Computed values

Calculations on hexagonal CaSi2 (P6/mmm, #191) (at the lattice parameters of BaSi2) with PBE+D3(BJ) yield a theoretical E_gap of 0.00 eV. In experiments on unstrained CaSi2 (Cc type, tetragonal), the band gap is 0 eV (a metal, no gap).
With PBEsol, we obtain for Ge2Si3 (C2/m) (+2% biaxial strain in the (001) plane) an energy relative to the unstrained structure of 8.718 meV/atom and a mean in-plane stress (negative in compression) of 3.232 GPa.
With vdW-DF-cx, we obtain for hexagonal VMoS4 (P-6m2, #187) a density of states within about 0.2 eV of the Fermi energy of 0.317 states/eV per atom, a DOS spin polarization near EF of -35.57 % and a maximum spin magnetic moment on a single atom of 0.704 Bohr magnetons.
Calculations on tetragonal BiKGe2P4 (I-4, #82) with PBE yield a mass density of 4.358 g/cm^3, a mean distance to the closest neighbouring atom of 2.494 angstrom, a cell parameter a of 6.884 angstrom, a c of 8.319 angstrom and an average distance from the K site to its 4 nearest neighbors of 2.970 angstrom.
With PBEsol, we obtain for orthorhombic PtRuRe2Si2 (Pmn21, #31) (biaxially strained by +0.8% in the (010) plane) a cell parameter a of 3.973 angstrom, a lattice constant b of 5.790 angstrom, a c of 7.146 angstrom, a mass density of 14.64 g/cm^3, a mean distance to the closest neighbouring atom of 2.368 angstrom and a minimum first-shell coordination distance d_min of Re of 2.426 angstrom.
With r2SCAN+D3(BJ)-ATM, we obtain for orthorhombic AlB3N4 (Imm2, #44) (at p = 2 GPa) (remark: doubtful) a reciprocal of the direction-averaged inverse hole effective mass of 1.135 mₑ.
Calculations on AlSb (Pa-3) with LDA (remark: doubtful: the gap is so narrow that the bands may be crossed or inverted) yield a theoretical E_gap of 0.04 eV. As measured, AlSb (cubic, F-43m) has a band gap of 1.62 eV (298 K).
Calculations on bcc Au with SCAN (remark: doubtful) yield a density of states within about 0.2 eV of the Fermi energy of 0.275 states/eV per atom.
With PBEsol, we obtain for rutile TiO2 an elastic constant C33 of 500.1 GPa, an elastic constant C44 of 120.0 GPa and a Poisson's ratio from the Hill-averaged bulk and shear moduli of 0.289. Experiment gives TiO2 (P42/mnm) a C33 of 484 GPa (single crystal, 300 K), a C44 of 124.43 GPa (rutile, single crystal, 298 K) and a Poisson's ratio of 0.28 (rutile).
Calculations on Ruddlesden-Popper TiSr2O4 (I4/mmm, #139) (biaxially strained by -1% in the (110) plane) with PBE yield a strain component in the direction normal to (110) of 0.666 %.
With PBE0, we obtain for monoclinic NiCdCl4 (C2/m, #12) (uniaxially strained by +2.4% along [010]) a magnetization M of 0.33 μB/atom.
With PET-OMat-S (machine-learned potential), we obtain for Cd3ZnSe4 (Cmmm) an average volume per atom of 23.2 A^3/atom.
With PBEsol, we obtain for tetragonal TiLi5NAs2 (P4/mmm, #123) an elastic constant C33 of 228.9 GPa, an elastic constant C44 of 53.80 GPa, a Poisson's ratio from the Hill-averaged bulk and shear moduli of 0.188, a polycrystalline longitudinal elastic wave velocity vl of 6.340 km s⁻¹, a polycrystalline shear wave velocity of 3.931 km s⁻¹ and an elastic Debye temperature θD of 543.3 K.
Calculations on Co2Pt3Si10 (I4/mmm) with revTPSS (remark: doubtful: it includes the strain energy of another functional's geometry) yield a ΔEf of -0.49 eV per atom.
With mBJ, we obtain for Na2GeO3 (Cmc21) (at 20 GPa) an electron effective mass of 0.61 mₑ.
With PBEsol, we obtain for MnGe3SSe3 (R3m) (remark: doubtful: it includes the strain energy of another functional's geometry) a ΔEf of -0.30 eV per atom.
Calculations on monoclinic ordered Ga1.5Al0.5O3 (Cm, #8) (uniaxially strained by +0.8% along [010]) with PBEsol+D3 yield a theoretical E_gap of 2.25 eV. As measured, Ga1.5Al0.5O3 (alloy, monoclinic beta, C2/m) has a band gap of 5.15 eV (film, XPS energy loss onset).
With PET-OMat-S (machine-learned potential), we obtain for tetragonal Ti4CaSrBa2O12 (I4/mmm, #139) (biaxially strained by +1% in the (110) plane) an energy relative to the unstrained structure of 2.275 meV/atom and a mean in-plane stress (negative in compression) of 2.872 GPa.
With EAM (force field), we obtain for B2 TiCo an average volume per atom of 14.2 A^3/atom.
Calculations on trigonal TiTlCsH6 (P3m1, #156) with PBEsol (remark: without LO-TO splitting) yield a highest Γ-point phonon frequency of 1574 1/cm.
With PBE+U, we obtain for EuPt2Sn3 (Cmcm) a cell parameter a of 10.36 angstrom, a lattice constant b of 9.270 angstrom and a c of 5.727 angstrom.
Calculations on rhombohedral Zn2Mg5O7 (R-3m, #166) (uniaxially strained by -0.75% along [11-20]) with optB88-vdW yield a reciprocal of the direction-averaged inverse hole effective mass of 1.412 mₑ.
Calculations on hexagonal Mo2Zr2C3Si (P63mc, #186) (uniaxial strain ∥ [1-100]: +1.5%, transverse dimensions constant) with PET-MAD-S 1.6 (machine-learned potential) yield an energy relative to the unstrained structure of 3.113 meV/atom and a uniaxial stress (+ tensile, − compressive) of 5.086 GPa.
Calculations on monoclinic ordered ZnS0.875Se0.125 (Pm, #6) (uniaxially strained by +3% along [010]) with Stillinger-Weber (force field) yield an average volume per atom of 20.5 A^3/atom.